First-principles data

LDA predicts that ScInN2 (space group C2/m) (+2.25% biaxial strain in the (001) plane) has a mean in-plane stress (negative in compression) of 9.135 GPa. PBE+U gives Ag2Ni6LiF18 (space group P321) a formation energy per atom of -2.11 eV per atom. PET-OMat-S (machine-learned potential) gives AlCuNiNb (space group P4mm) (remark: without LO-TO splitting) a highest-frequency Γ mode without LO–TO splitting of 306 1/cm. In experiments on unstrained Zr (P63/mmc), the volume is 23.28 Å³/atom (diffraction). EAM (force field) predicts that α-zirconium (ε_biax = -3% in the (10-10) plane) has a volume per atom of 22.7 Å³ per atom. PBEsol gives PbBa2GeO6 (space group P4/mmm) a computed VBM–CBM gap of 0.00 eV. PET-OMat-S (machine-learned potential) gives PdPtMn2 (space group Pmmm) (+3.6% axial strain along [100] at fixed cross-section) (remark: doubtful: it relaxed to a cell whose proportions differ from the given one's by over 8%) an energy difference ΔE with respect to the unstrained lattice of 10.26 meV atom⁻¹ and a uniaxial stress (tension positive) of 5.761 GPa. rVV10 predicts that PbZrO3 (PZO) (space group P4mm) (ε_biax = +1.2% in the (100) plane) has an energy difference ΔE with respect to the unstrained lattice of 2.815 meV atom⁻¹ and a mean in-plane stress (negative in compression) of 2.560 GPa. revTPSS predicts that CdPb4SeTe4 (space group R3m) has a computed VBM–CBM gap of 0.70 eV. PBEsol predicts that CdMg3O4 (space group Pm-3m) (+2% (001) biaxial strain, out-of-plane dimension fixed) has a lowest zone-centre optic mode frequency (negative when imaginary) of 132.3 1/cm, an average high-frequency dielectric constant of 4.049, a n∞ (orientational average) of 2.012 and an optical birefringence (extraordinary minus ordinary) of -0.009. r2SCAN predicts that NbTiHf2N4 (space group R3m) (ε_biax = +2% in the (0001) plane) has a volume per atom of 11.1 Å³ per atom. PBEsol predicts that In2NbTaSe4 (space group P-6m2) (3 GPa) has a ΔV/V0 of -5.008 %. PBE gives TaMo3N4 (space group P2/m) (+1.5% uniaxial strain along [001]) a volume per atom of 10.4 Å³ per atom. SevenNet-l3i5 (machine-learned potential) gives Nb2ZrHfO8 (space group Pm) (remark: doubtful: it relaxed to a cell whose proportions differ from the given one's by over 8%) a lowest zone-centre optic mode frequency (negative when imaginary) of 62.86 1/cm. PET-OMAD-S (machine-learned potential) gives SnGe7 (space group P-43m) (on the lattice of SnSi7) a K0 of 101 GPa. LDA (VWN) gives Ga2Pd2Sm (space group I4/mmm) (ε_biax = -1% in the (110) plane) a density of states within about 0.2 eV of the Fermi energy of 2.372 states/eV per atom, a spin polarization near EF of 77.69 % and a highest spin moment of any atom of 5.591 μB. PBEsol gives AlInPAs (space group R3m) a unit cell dimension a of 4.075 angstrom, a cell length c of 20.10 angstrom, a D_calc of 4.270 g/cm3, an average nearest-neighbor distance of 2.472 angstrom, a smallest first-neighbour distance of arsenic of 2.445 angstrom and a longest As bond length in the first coordination shell of 2.567 angstrom. PET-OMat-S (machine-learned potential) predicts that HfSiC2 (space group R3m) has a shear modulus (VRH average) of 54.24 GPa, a Hill-averaged Young's modulus of 146.2 GPa, a second-order elastic constant C11 of 272.6 GPa, a second-order elastic constant C12 of 87.65 GPa, a second-order elastic constant C13 of 94.74 GPa and a second-order elastic constant C33 of 343.0 GPa. HSE06@PBE gives a free-standing 2D crystal of MoWS4 (+6% in-plane uniaxial strain perpendicular to the shortest lattice vector, other dimensions fixed) a computed VBM–CBM gap of 1.79 eV. revPBE gives Co2BaSbAsO8 (space group R3) a highest spin moment of any atom of 2.595 μB. MACE-MPA-0 (machine-learned potential) predicts that Ni6FeMn (space group P4/mmm) (ε_biax = -1% in the (001) plane) has a volume per atom of 11.2 Å³ per atom. r2SCAN predicts that In2SeS (space group Pmn2_1) (ε_biax = +0.8% in the (001) plane) has a volume per atom of 26.8 Å³ per atom. In the lab, unstrained Tl3AsSe3 (R3m) shows a = 9.8, c = 7.08 Å and a density of 7.83 g/cm³. PBE gives Tl3AsSe3 (thallium arsenic selenide) (space group R3m) (ε_biax = -2% in the (10-10) plane) a cell length c of 7.130 angstrom, a D_calc of 7.086 g/cm3, an average nearest-neighbor distance of 2.726 angstrom, a smallest first-neighbour distance of selenium of 2.425 angstrom, a longest Se bond length in the first coordination shell of 2.433 angstrom and a strain perpendicular to the (10-10) plane of 2.502 %. PBE gives MnMgK2F6 (space group C2/m) (remark: doubtful) an electron effective mass of 4.00 m_0. PBEsol predicts that InAs (indium(III) arsenide) (uniaxially strained by -1% along [111]) has a lowest zone-centre optic mode frequency (negative when imaginary) of 210.6 1/cm.